Simulation summary

| crystal | symmetry | case | method | result | expt. |
|---|---|---|---|---|---|
| orthorhombic aluminum niobate | Pnnm, #58 | - | r²SCAN+rVV10 | crystal density 4.52 g/cm³; E_coh per atom 6.74 eV/atom | - |
| rhombohedral Cd2CuScTe4 | R3m, #160 | - | DFT (r2SCAN) | ΔEf -0.69 eV/atom | - |
| rhombohedral CsSmTe2 | R-3m, #166 | - | DFT-PBE | V/N 41.4 Å3/atom | - |
| orthorhombic F7KSc2 | Cmmm, #65 | - | DFT (r2SCAN) | ΔEf -4.02 eV/atom | - |
| tetragonal AsNbTi | P4/nmm, #129 | - | DFT (r2SCAN) | V/N 16.2 Å3/atom | - |
| monoclinic CuFe2Ge2N5 | C2, #5 | - | DFT (r2SCAN) | site magnetic moment (max.) 3.33 Bohr magnetons; Js 0.00 T; min(E_non-FM) − EFM -381 meV per magnetic atom | - |
| hexagonal molybdenum trioxide | P6_3, #173 | temperature: 1200 | PET-MAD | mean CLTE, 300 K to 1200 K (MD, universal potential) 9.9 ppm/K; α_max − α_min among the a, b and c axes (300 K to 1200 K, uMLIP-MD) 3.0 ppm/K | - |
| TlInS2 | I4/mcm | - | r²SCAN+rVV10 | crystal density 6.32 g/cm³; decomposition energy ΔEd (compound minus competing phases) 493 meV/atom; E_coh per atom 3.01 eV/atom; electronic density of states at the Fermi level N(EF) 0.05 per eV per atom | - |
| monoclinic sodium orthovanadate | P2_1/m, #11 | - | hybrid DFT (HSE06) | calculated band gap Eg 5.39 eV | - |
| rhombohedral CPS2U4 | R-3m, #166 | - | DFT (r2SCAN) | crystal density 10.68 g/cm³; decomposition energy ΔEd (compound minus competing phases) 30 meV/atom; E_coh per atom 6.12 eV/atom; electronic density of states at the Fermi level N(EF) 1.05 per eV per atom | - |
| orthorhombic B3MoSc | Cmcm, #63 | - | DFT (r2SCAN) | V/N 9.9 Å3/atom | - |
| trigonal BeN2Zr | P3m1, #156 | - | hybrid DFT (HSE06) | calculated minimum direct band gap 3.61 eV | - |
| monoclinic Fe4Na3O8 | C2, #5 | - | DFT (r2SCAN) | calculated minimum direct band gap 0.39 eV | - |
| monoclinic H7KMnV | C2/m, #12 | - | DFT-PBE | ΔEf -0.05 eV/atom | - |
| monoclinic Ca2CoGe2 | C2/m, #12 | - | DFT (r2SCAN) | V/N 20.9 Å3/atom | - |
| monoclinic K2S3Ti | C2/c, #15 | - | hybrid DFT (HSE06) | calculated band gap Eg 2.18 eV | - |
| tetragonal Br5Li4Rb | I-4, #82 | - | r²SCAN+rVV10 | V/N 28.2 Å3/atom | - |
| rhombohedral Be2EuGe2Li3 | R-3m, #166 | - | r²SCAN+rVV10 | net spin moment 0.90 μB per atom | - |
| YHfO2N | Pna21 | - | DFT (r2SCAN) | net spin moment 0.00 μB per atom | - |
| monoclinic Co2MgMnO4 | P2, #3 | - | r²SCAN+U | crystal density 5.48 g/cm³; decomposition energy ΔEd (compound minus competing phases) 14 meV/atom | - |
| rhombohedral BaHg2O4Sr | R3m, #160 | - | HSEsol | ΔEf -1.70 eV/atom | - |
| tetragonal FeO6OsSr2 | I4/m, #87 | - | r²SCAN+U | net spin moment 0.00 μB per atom | - |
| Ag3Au2In5Se10 | C2 | - | hybrid DFT (HSE06) | calculated band gap Eg 1.01 eV | - |
| Sr2CoWO6 | P21/c | - | r²SCAN+U | site magnetic moment (max.) 2.62 Bohr magnetons; Js 0.00 T; min(E_non-FM) − EFM -8 meV per magnetic atom | ordered moment 2.35 μB (powder, for Co, 4 K, neutron diffraction) |
| cubic MgO6Ra2U | Fm-3m, #225 | - | hybrid DFT (HSE06) | net spin moment 0.00 μB per atom | - |
| rhombohedral Br6Li2Sn | R-3, #148 | - | vdW-DF3-opt2 | ΔEf -1.08 eV/atom | - |
| monoclinic AgFHg4O4 | C2/c, #15 | - | DFT (r2SCAN) | crystal density 10.12 g/cm³; decomposition energy ΔEd (compound minus competing phases) 11 meV/atom; E_coh per atom 2.24 eV/atom | - |
| trigonal BiIO3Rb4 | P3m1, #156 | - | r²SCANh | calculated band gap Eg 3.85 eV | - |
| LiMnI3 | P6322 | - | r²SCAN+U+rVV10 | ΔEf -1.00 eV/atom | - |
| MgTiOsSi | F-43m | - | DFT-PBE | crystal density 8.31 g/cm³; decomposition energy ΔEd (compound minus competing phases) 212 meV/atom; E_coh per atom 5.31 eV/atom | - |
| monoclinic AgAuPS3 | C2, #5 | - | r²SCAN+D4 | calculated band gap Eg 1.07 eV | - |
| Rb2KScAs2O6 | P-3m1 | - | hybrid DFT (HSE06) | calculated band gap Eg 4.50 eV | - |